Simulation summary

Calculations on Cs2SnI6 (Fm-3m) with PET-MAD-S 1.6+D3(BJ) (machine-learned potential) yield a volume of 43.0 Å³/atom. In the lab, it shows a volume of 43.67 Å³/atom (293 K, diffraction). With MACE-MPA-0+D3(BJ) (machine-learned potential), we obtain for wurtzite BeTe (P63mc) a volume of 22.5 Å³/atom. Calculations on ScInGaN3 (P3m1, No. 156) (-2.4% (10-10) biaxial strain) with SCAN (remark: doubtful: the cell isn't fully relaxed) yield a volume of 10.8 Å³/atom. With CHGNet 0.3.0 (machine-learned potential), we obtain for europium disilicide (I4_1/amd, No. 141) a volume of 20.8 Å³/atom. Experimentally, EuSi2 (P6/mmm) has a volume of 21.24 Å³/atom (diffraction). Calculations on PbSc2TiO6 (R32, No. 155) (under an applied pressure of 6 GPa) with CHGNet 0.3.0+D3(BJ) (machine-learned potential) yield a volume of 12.2 Å³/atom. Calculations on NaLaAl2As2 (Pm, No. 6) with PBE yield a volume of 24.8 Å³/atom. With r2SCAN, we obtain for CdPb3S2Te2 (Cmm2) a volume of 29.7 Å³/atom. With rSCAN, we obtain for iridium a volume of 14.2 Å³/atom. When it is measured, the volume is 14.15 Å³/atom (diffraction).